Computed values

formula & space group & case & theory & result & measured \\
\hline
3R-molybdenum ditelluride & - & -1.5% isotropic strain within the (0001) plane & rev-vdW-DF2 & theoretical smallest direct gap 1.175 eV & MoTe2 (P63/mmc): smallest direct gap = 1.06 eV (roughly, as the A exciton's energy, at an unstated temperature, by spectroscopic ellipsometry, on exfoliated multilayer flakes) \\
potassium sulfide & P4$_{2}$/mnm & - & HSE06 & theoretical smallest direct gap 2.401 eV & - \\
Cd$_{3}$PbTe$_{4}$ & Pmm2 & - & DD-RSH-CAM & theoretical smallest direct gap 2.406 eV & - \\
GeMg$_{2}$P$_{4}$Si & I-4 & - & HSE06 & theoretical smallest direct gap 2.115 eV; hole mass (harmonic mean over directions) 0.347 m_e & - \\